First-principles data

Formula  Space group  System  Method  Remark  Volume [Å³/atom]  expt.
rock salt ScS  Fm-3m  (001) biaxial strain, ε = -1%  WC  -  17  unstrained ScS (Fm-3m): volume = 17.23 Å³/atom (diffraction)
Ti2MoN3  P-3m1  -  SevenNet-0 (machine-learned potential)  -  10  -
ScMnCo  Imma  -  PBEsol  not the ground state  13  -
K4ZnP2  R-3m  (0001) biaxial strain, ε = +1%  SevenNet-l3i5 (machine-learned potential)  -  35  unstrained K4ZnP2 (R-3m): volume = 34.53 Å³/atom (diffraction)
NiCu  I41/amd  -  MACE-MPA-0 (machine-learned potential)  -  11  -
TiPdSi2  Pmc21  -  PET-MAD-S 1.6 (machine-learned potential)  -  15  -
RhCo4Ni  P3m1  at 4 GPa  PBEsol  -  11  -
CuAu-ordered GaAlAs2  P-4m2  -  GFN1-xTB (tight binding)  -  23  -
PbZn5SeTe5  P3m1  -  PET-MAD-S 1.6 (machine-learned potential)  -  30  -
SnGe4SeTe4  Cm  (010) biaxial strain, ε = +1%  PBEsol  -  26  -
Sn5MgO6  P4mm  at 2 GPa  PBE+D3(BJ)  -  16  -
Zr3Ag  Pm-3m  -  PET-OMat-S (machine-learned potential)  -  21  Zr3Ag (P4/mmm): volume = 20.78 Å³/atom (diffraction)
Pb2HfTiO6  P4/mmm  -  r²SCAN  -  13  -
TaNb2N3  I4/mmm  -  LAK  -  11  -
Mg4Se3Te  P3m1  -  PET-MAD-S 1.6 (machine-learned potential)  -  28  -
Ti3Pt3Ge2Si  I-4m2  -  PBE  -  18  -
RuNiSi4  R-3m  at 1.5 GPa  PBEsol  -  14  -
GePdO2  P4/mmm  -  PBE  -  13  -
3R-MoS2  R3m  -  PET-OMat-S+D3(BJ) (machine-learned potential)  -  17  volume = 17.61 Å³/atom (diffraction)
Li2TaNbO6  R3  (0001) biaxial strain, ε = +1%  SevenNet-l3i5+D3(BJ) (machine-learned potential)  -  11  -
GaAl2B3N6  Cm  +1.5% uniaxial strain along [100]  PBEsol  -  8  -
Ti2Ga6C  Fm-3m  -  PBEsol  -  15  -
GaBN2  P3m1  -  MACE-MPA-0 (machine-learned potential)  -  9  -
In2Ga2AlAs5  R3m  (0001) biaxial strain, ε = +1%  PBEsol  -  25  -
InGa4AsSb4  R3m  (0001) biaxial strain, ε = -2%  PBEsol  -  28  -
Ge11Sn  Cm  -  PBEsol  -  24  -
hcp Y  -  +1.5% strain applied along the [11-20] axis  PET-OMat-S (machine-learned potential)  -  33  unstrained Y (P63/mmc): volume = 33.01 Å³/atom (diffraction)
alpha-Ge3N4  -  -  PBEsol  -  12  -
ScInSi2O7  C2  -  SevenNet-l3i5 (machine-learned potential)  -  12  -
Zn5S3Se2  R3m  -  PBE  -  22  -
Zr2CN  R-3m  -  PBE  -  13  -
BaPbHf2O6  Pmm2  +0.8% strain applied along the [001] axis  MACE-MPA-0+D3(BJ) (machine-learned potential)  -  15  -